DFT (PBEsol) predicts that Li4Sr4Bi3Sb (I4mm) (+0.75% uniaxial strain along [100]) has an average volume per atom of 28.2 A^3/atom. PET-OMat-S (machine-learned potential) predicts that NbCo2 (P63/mmc) (-1.5% biaxial strain in the (10-10) plane) has an average volume per atom of 12.4 A^3/atom. Experimentally, unstrained NbCo2 (Fd-3m) has a volume of 12.95 Å³/atom (diffraction). DFT (PBEsol) predicts that PbTiAs2O8 (C2/m) has an average volume per atom of 14.0 A^3/atom. optB88-vdW predicts that SiSb<sub>4</sub>Se<sub>7</sub> (P-3m1) has an average volume per atom of 27.4 A^3/atom. PET-OMat-S+D3(BJ) (machine-learned potential) predicts that C<sub>4</sub>H<sub>10</sub>N<sub>4</sub>O<sub>2</sub> (P-1) has an average volume per atom of 8.3 A^3/atom. Experiment gives it a volume of 8.77 Å³/atom (295 K, diffraction). DFT (PBEsol) predicts that La3TiAl2O9 (P-3m1) (at 12 GPa) has an average volume per atom of 10.6 A^3/atom. PET-OMAD-S (machine-learned potential) gives Ga<sub>2</sub>In<sub>2</sub>P<sub>3</sub>As (Cmm2) (Cmm2 ordering) an average volume per atom of 23.3 A^3/atom. HSE06 hybrid DFT gives CdHgS<sub>2</sub> (cadmium mercury sulfide) (Pna2<sub>1</sub>) ((001) in-plane biaxial strain of -1.5%) an average volume per atom of 25.3 A^3/atom. DFT (PBEsol) gives intermetallic Mg<sub>4</sub>LaAl<sub>3</sub> (P4/mmm) ((100) in-plane biaxial strain of -2%) an average volume per atom of 23.1 A^3/atom. PET-OMAD-S (machine-learned potential) gives intermetallic Ru<sub>2</sub>CuAl<sub>6</sub> (C2/m) (under an applied pressure of 10 GPa) an average volume per atom of 13.0 A^3/atom. PET-MAD-S 1.6 (machine-learned potential) gives SnS (tin sulfide) (Pm-3m) an average volume per atom of 21.9 A^3/atom. In experiments on SnS (Pnma), the volume is 24.31 Å³/atom (diffraction). r2SCAN meta-GGA predicts that intermetallic Ir<sub>2</sub>NiCuAl<sub>2</sub> (P4mm) (under uniaxial strain of -3.6% in the [110] direction) has an average volume per atom of 12.5 A^3/atom. PET-MAD-S 1.6 (machine-learned potential) gives intermetallic YAu<sub>2</sub>GaAl (P4/nmm) an average volume per atom of 19.4 A^3/atom. PET-OMat-S+D3(BJ) (machine-learned potential) gives Ga<sub>8</sub>Te<sub>5</sub>Se<sub>3</sub> (Pm) (Pm site ordering, fraction of unlike pairs = 36%) an average volume per atom of 27.9 A^3/atom. r2SCAN meta-GGA gives GdZnAsO (P4/nmm) an average volume per atom of 17.6 A^3/atom. DFT (PBEsol) predicts that Li<sub>2</sub>HgGeS<sub>2</sub>Se<sub>2</sub> (Fmm2) ((001) in-plane biaxial strain of +2%) has an average volume per atom of 22.7 A^3/atom. DFT-LDA gives SrAlB<sub>2</sub>O<sub>6</sub> (R-3) an average volume per atom of 10.4 A^3/atom. DFT (PBEsol) gives intermetallic RePd<sub>7</sub>Pt (Imm2) an average volume per atom of 14.5 A^3/atom. r²SCAN+D3(BJ) gives Bi2Te3-type In<sub>2</sub>Te<sub>3</sub> an average volume per atom of 30.8 A^3/atom. In the lab, In2Te3 (F-43m) shows a volume of 35.18 Å³/atom (diffraction). r²SCAN+D3(BJ) predicts that HgI (mercury iodide) (I4/mmm) has an average volume per atom of 35.9 A^3/atom. In experiments on it, the volume is 34.92 Å³/atom (150 K, diffraction). HSE06 hybrid DFT predicts that NpSi3 (P4/mmm) (+1.6% biaxial strain in the (001) plane) has an average volume per atom of 17.1 A^3/atom. r2SCAN meta-GGA predicts that intermetallic CrPd<sub>6</sub>Au<sub>2</sub> (C2/m) has an average volume per atom of 15.5 A^3/atom. MACE-MPA-0 (machine-learned potential) predicts that NaHgPbSb (F-43m) has an average volume per atom of 29.0 A^3/atom. HSE06+D3 gives C<sub>4</sub>H<sub>8</sub>N<sub>3</sub>O<sub>4</sub>P (P1) an average volume per atom of 9.5 A^3/atom. Experimentally, it has a volume of 9.61 Å³/atom (293 K, diffraction). DFT (PBEsol) predicts that Zr8Ir5RhFe2 (Cm) has an average volume per atom of 17.4 A^3/atom. r2SCAN meta-GGA gives CaYCu2Ga4 (Amm2) an average volume per atom of 17.8 A^3/atom. r2SCAN meta-GGA predicts that MgO (magnesium oxide) (Pm-3m) (under an applied pressure of 4 GPa) has an average volume per atom of 8.8 A^3/atom. In experiments on MgO (Fm-3m) at ambient pressure, the volume is 9.35 Å³/atom (300 K, diffraction). PET-OMat-S+D3(BJ) (machine-learned potential) gives InGaWO<sub>6</sub> (indium gallium tungsten oxide) (P-31c) an average volume per atom of 11.7 A^3/atom. DFT (PBEsol) predicts that intermetallic HfMn<sub>2</sub>Ni<sub>9</sub> (P4/mmm) (under uniaxial strain of -1.5% in the [100] direction) has an average volume per atom of 11.3 A^3/atom. GFN1-xTB (tight binding) predicts that Ga3Al2P4As (R3m) has an average volume per atom of 22.2 A^3/atom. DFT (PBEsol) gives BaCu<sub>2</sub>O<sub>2</sub> (barium copper oxide) (I4<sub>1</sub>/amd) (under uniaxial strain of +3% in the [001] direction) an average volume per atom of 16.2 A^3/atom. Experiment gives unstrained BaCu2O2 (I41/amd) a volume of 16.48 Å³/atom (diffraction). PET-OMat-S (machine-learned potential) gives Al<sub>2</sub>IrCrO<sub>8</sub> (aluminum iridium chromium oxide) (Cmmm) an average volume per atom of 9.9 A^3/atom.